GGA-PBE predicts that O3Y2 (R-3c) (-0.8% biaxial strain in the (11-20) plane) has an a of 5.779 Å, a unit cell dimension c of 15.07 Å, a volumetric mass density of 5.127 g cm⁻³, a nearest-neighbor distance averaged over all atoms of 2.235 Å, a shortest O–neighbor distance in the first coordination shell of 2.235 Å and a distance from O to its farthest first-shell neighbor of 2.364 Å. In the lab, unstrained O3Y2 (cubic, Mn2O3 type, Ia-3) shows a density of 5.01 g/cm³ (X-ray cell dimensions).
PBE+U gives LaMn3B4O12 (R32) an a of 9.745 Å and a unit cell dimension c of 7.883 Å.
GGA-PBEsol gives PtNiGeSi (Pm) (+2% biaxial strain in the (100) plane) an a of 5.328 Å, a b-axis length of 3.564 Å, a unit cell dimension c of 6.031 Å, a volumetric mass density of 10.28 g cm⁻³, a nearest-neighbor distance averaged over all atoms of 2.366 Å and a shortest Ge–neighbor distance in the first coordination shell of 2.392 Å.
PBE+D3(BJ) gives ordered AlSe0.5S0.5 (P-6m2) (at 2 GPa) an a of 3.597 Å, a unit cell dimension c of 15.47 Å, a volumetric mass density of 3.161 g cm⁻³, a nearest-neighbor distance averaged over all atoms of 2.365 Å, a shortest Al–neighbor distance in the first coordination shell of 2.319 Å and a distance from Al to its farthest first-shell neighbor of 2.550 Å.
GGA-PBE predicts that HfO8Ti2Zr (C2/m) has an a of 9.500 Å, a b-axis length of 6.241 Å, a unit cell dimension c of 4.751 Å, a volumetric mass density of 5.818 g cm⁻³, a nearest-neighbor distance averaged over all atoms of 2.001 Å and a β angle of the conventional unit cell of 90.56 deg.
GGA-PBE predicts that Ti6GaBSb (P-6) has an a of 7.003 Å, a unit cell dimension c of 3.412 Å, a volumetric mass density of 5.610 g cm⁻³, a nearest-neighbor distance averaged over all atoms of 2.546 Å, a shortest Sb–neighbor distance in the first coordination shell of 2.801 Å and a distance from Sb to its farthest first-shell neighbor of 2.809 Å.
rev-vdW-DF2 gives SnGeSSe (P21/m) an a of 4.288 Å, a b-axis length of 3.984 Å, a unit cell dimension c of 11.29 Å, a volumetric mass density of 5.209 g cm⁻³, a nearest-neighbor distance averaged over all atoms of 2.561 Å and a β angle of the conventional unit cell of 91.17 deg.
GGA-PBEsol predicts that AgLiSe (P4/nmm) (-1% biaxial strain in the (001) plane) has an a of 3.943 Å.
PBE+D3(BJ) gives ReSe4Ta (P-6m2) (at 1.5 GPa) an a of 3.361 Å, a unit cell dimension c of 12.11 Å, a volumetric mass density of 9.576 g cm⁻³, a nearest-neighbor distance averaged over all atoms of 2.547 Å, a shortest Se–neighbor distance in the first coordination shell of 2.517 Å and a distance from Se to its farthest first-shell neighbor of 2.578 Å.
LDA gives GeMg2O6Si (R3) (+0.5% biaxial strain in the (0001) plane) an a of 4.845 Å, a unit cell dimension c of 13.45 Å, a volumetric mass density of 4.468 g cm⁻³, a nearest-neighbor distance averaged over all atoms of 1.845 Å, a shortest Si–neighbor distance in the first coordination shell of 1.769 Å and a distance from Si to its farthest first-shell neighbor of 1.839 Å.
GGA-PBEsol gives Sn2Ge5Se7 (C2/m) (-2% uniaxial strain along [001]) an a of 17.51 Å, a b-axis length of 4.032 Å, a unit cell dimension c of 9.699 Å, a volumetric mass density of 6.023 g cm⁻³, a nearest-neighbor distance averaged over all atoms of 2.757 Å and a shortest Ge–neighbor distance in the first coordination shell of 2.710 Å.
GGA-PBEsol predicts that Cr3Mo2N6W (Cm) has an a of 11.79 Å, a b-axis length of 2.763 Å, a unit cell dimension c of 7.237 Å, a volumetric mass density of 9.525 g cm⁻³, a nearest-neighbor distance averaged over all atoms of 2.041 Å and a β angle of the conventional unit cell of 114.5 deg.
GGA-PBEsol gives FeInO3 (P63/mmc) (-2% biaxial strain in the (0001) plane) an a of 3.240 Å, a unit cell dimension c of 12.02 Å, a volumetric mass density of 6.643 g cm⁻³, a nearest-neighbor distance averaged over all atoms of 1.949 Å, a shortest O–neighbor distance in the first coordination shell of 1.871 Å and a distance from O to its farthest first-shell neighbor of 1.919 Å. As measured, unstrained FeInO3 (P63/mmc) has a = 3.327, c = 12.175 Å (296 K, diffraction).
GGA-PBE predicts that Mn2HgCd (Fm-3m) (+2.4% uniaxial strain along [111]) has an a of 6.622 Å, a volumetric mass density of 9.679 g cm⁻³, a nearest-neighbor distance averaged over all atoms of 2.849 Å, a shortest Mn–neighbor distance in the first coordination shell of 2.848 Å, a distance from Mn to its farthest first-shell neighbor of 2.923 Å and an average transverse strain of -0.410 %.
GGA-PBE gives PtCu3 (Pm-3m) an a of 3.730 Å, a volumetric mass density of 12.35 g cm⁻³ and a nearest-neighbor distance averaged over all atoms of 2.637 Å. Measurements on PtCu3 (Pm-3m) find a = 3.682 Å (ordered Cu3Au type).
GGA-PBE predicts that GeSn2Te3 (P-3m1) has an a of 4.421 Å, a unit cell dimension c of 10.88 Å, a volumetric mass density of 6.246 g cm⁻³ and a nearest-neighbor distance averaged over all atoms of 3.108 Å.
GGA-PBEsol gives Fe3Mn (R-3m) an a of 7.922 Å, a unit cell dimension c of 2.400 Å, a volumetric mass density of 8.495 g cm⁻³, a nearest-neighbor distance averaged over all atoms of 2.400 Å, a shortest Mn–neighbor distance in the first coordination shell of 2.400 Å and a distance from Mn to its farthest first-shell neighbor of 2.423 Å.
GGA-PBEsol predicts that ordered Ga0.75Al0.25N (Pm) (at 10 GPa) has an a of 5.061 Å, a b-axis length of 3.115 Å, a unit cell dimension c of 5.391 Å, a volumetric mass density of 5.708 g cm⁻³, a nearest-neighbor distance averaged over all atoms of 1.889 Å and a shortest Al–neighbor distance in the first coordination shell of 1.865 Å.
GGA-PBEsol gives Ga3NSb2 (P3m1) an a of 3.962 Å, a unit cell dimension c of 9.963 Å, a volumetric mass density of 5.722 g cm⁻³ and a nearest-neighbor distance averaged over all atoms of 2.306 Å.
GGA-PBE predicts that Lu2Ge2O5 (P-3m1) (at 4.5 GPa) has an a of 3.370 Å, a nearest-neighbor distance averaged over all atoms of 2.250 Å, a shortest Ge–neighbor distance in the first coordination shell of 2.371 Å and a distance from Ge to its farthest first-shell neighbor of 2.396 Å.
LDA predicts that Fe4Ni (Fmmm) (-1.5% biaxial strain in the (001) plane) has an a of 2.766 Å, a b-axis length of 3.779 Å, a unit cell dimension c of 19.46 Å, a volumetric mass density of 9.209 g cm⁻³, a nearest-neighbor distance averaged over all atoms of 2.342 Å and a shortest Ni–neighbor distance in the first coordination shell of 2.342 Å.
r²SCAN gives BaGa2H2 (P-3m1) an a of 4.514 Å, a unit cell dimension c of 4.958 Å and a volumetric mass density of 5.293 g cm⁻³. In the lab, it shows a = 4.529, c = 4.899 Å.
r²SCAN predicts that rutile IrO2 (+1% uniaxial strain along [001]) has an a of 4.472 Å, a unit cell dimension c of 3.193 Å, a volumetric mass density of 11.66 g cm⁻³, a nearest-neighbor distance averaged over all atoms of 1.958 Å, a shortest Ir–neighbor distance in the first coordination shell of 1.958 Å and a distance from Ir to its farthest first-shell neighbor of 2.000 Å. Experiment gives unstrained IrO2 (C4 (rutile) type, P42/mnm) a = 4.5, c = 3.15 Å. Experiment gives unstrained IrO2 (P42/mnm) a density of 11.7 g/cm³.
GGA-PBE gives Ge7La2Mn3Tb (Amm2) an a of 4.473 Å, a b-axis length of 4.462 Å and a unit cell dimension c of 26.08 Å.